First-principles data

According to r2SCAN meta-GGA, C1 Nb2 Zn1 (P63/mmc) (ε_biax = -1% in the (10-10) plane) (remark: without LO-TO splitting) has a top optical phonon of 663 cm⁻¹.
At the DFT (PBEsol) level, In1 Sn2 (I4/mmm) (remark: doubtful: it relaxed to a cell whose proportions differ from the given one's by over 8%) shows a resistivity times mean free path, ρλ (in the basal plane) of 7.442 10⁻¹⁶ Ω m² and a resistivity times mean free path, ρλ (along c) of 8.836 10⁻¹⁶ Ω m².
According to DFT (PBEsol), As1 Ba1 H1 Zn1 (P3m1) has a mean electron mass of 0.19 electron masses.
According to DFT (PBEsol), m-HfO2 (-3.6% axial strain along [100] at fixed cross-section) has an energy relative to the unstrained cell of 15.59 meV/atom and a uniaxial stress, positive in tension of -11.61 GPa.
According to HSE06 hybrid DFT, Hf1 Nb1 Ru1 Zn1 (I4/mmm) (+3.38% shear deformation between [001] and [110]) has a lowest optical phonon at the zone centre (negative if imaginary) of 98.79 cm⁻¹.
At the DFT-LDA level, Al1 Mo1 Rh6 (P4/mmm) shows a density of states within about 0.2 eV of the Fermi level of 0.671 states/eV per atom.
According to DFT (PBEsol), Ca1 Ga4 O10 Pb3 (P1) (remark: without LO-TO splitting) has a top optical phonon of 739 cm⁻¹.
According to OFR2, Al4GaAs5 (Imm2) has an energy of formation of -0.51 eV per atom.
At the HSE06 hybrid DFT level, Bi1 Ca3 Ga6 Sb2 (C2/m) shows a volume of 23.9 Å³ per atom.
At the HSE12 level, TbY2AuZn2 (P-3m1) shows a calculated band gap of 0.00 eV.
According to HISS, Ni1 Pt2 W1 (I4/mmm) has an elastic Debye temperature of 373.6 K.
According to DFT (PBEsol), Cu1 Hf1 Zn1 (P-6m2) has a calculated band gap of 0.00 eV.
According to WC, KH2N (P21/m) has a volume of 12.6 Å³ per atom. Experiment gives it a volume of 13.86 Å³/atom (diffraction).
At the PET-OMat-S (machine-learned potential) level, Ru1 Ta2 Ti2 (I4/mmm) shows a volume of 16.5 Å³ per atom.
At the r2SCAN meta-GGA level, As2 Si1 V3 Zr3 (P-62m) (fixed Zr3Ti3SiAs2 cell) shows a mean distance to the nearest neighbour of 2.664 Å and a mean distance from the V site to its 12 nearest neighbours of 2.909 Å.
According to DFT-LDA, Au1 Pd1 Sc1 Sn1 (F-43m) has a calculated band gap of 0.00 eV.
According to DFT (PBEsol), Ga3BN3As (P3m1) has an energy of formation of -0.42 eV per atom.
At the rVV10 level, Hf1 S3 Se7 Ti4 (P3m1) (fixed HfSn4S3Se7 cell) (remark: without LO-TO splitting) shows a top optical phonon of 266 cm⁻¹.
According to AM05, Pd4 Se1 (P-421c) ([001] axis strained uniaxially by +3.6%) has a volume of 15.4 Å³ per atom.
At the SevenNet-0 (machine-learned potential) level, AgCu3Al2 (Cmmm) shows an energy of formation of -0.16 eV per atom.
According to optB88-vdW, NbS2 (R-3m) (-1.5% biaxial strain in the (0001) plane) has a density of states within about 0.2 eV of the Fermi level of 0.590 states/eV per atom, a mean Fermi velocity of 4.348 10⁵ m/s, an energy relative to the unstrained cell of 4.986 meV/atom and a mean in-plane stress, positive in tension of -2.823 GPa.
At the HSE06+D3(BJ) level, Br1 Ca4 Cl3 O4 (Cm) shows an energy of formation of -2.36 eV per atom.
According to DFT (PBEsol), Na1 O8 Sc1 W2 (I-4) (remark: without LO-TO splitting) has a top optical phonon of 896 cm⁻¹.
At the DFT (PBEsol) level, Mg5 Ni1 (P4/mmm) (remark: without LO-TO splitting) shows a top optical phonon of 288 cm⁻¹.
According to DFT (PBEsol), HgZn5S4Te2 (R3) (+3% shear strain between [11-20] and [0001]) has a calculated band gap of 0.56 eV.
According to HSE06 hybrid DFT, N6 Sr1 (Fddd) has a longest distance from Sr to its first shell of neighbours of 2.734 Å.
At the r2SCAN meta-GGA level, Al1 Cu2 In1 S4 (I-42m) shows a volume of 19.7 Å³ per atom.
At the HSE06 hybrid DFT level, Bi2 O2 S1 (C2/c) shows a calculated band gap of 2.01 eV.
At the HSE06 hybrid DFT level, Cd3 Mg1 Se1 Te3 (Pm) (fixed MgCd3STe3 cell) shows a calculated band gap of 1.57 eV.
At the HSE06 hybrid DFT level, Mg2 O4 Ti1 (P-3m1) (+4.5% shear deformation between [1-100] and [0001]) shows a calculated smallest direct gap of 6.044 eV.
At the SCAN+rVV10 level, K3 Nb1 O4 (Imm2) shows an energy of formation of -2.37 eV per atom.
According to PET-MAD-S 1.6 (machine-learned potential), Be4 Mg2 S3 Se3 (P3m1) has a volume of 18.5 Å³ per atom.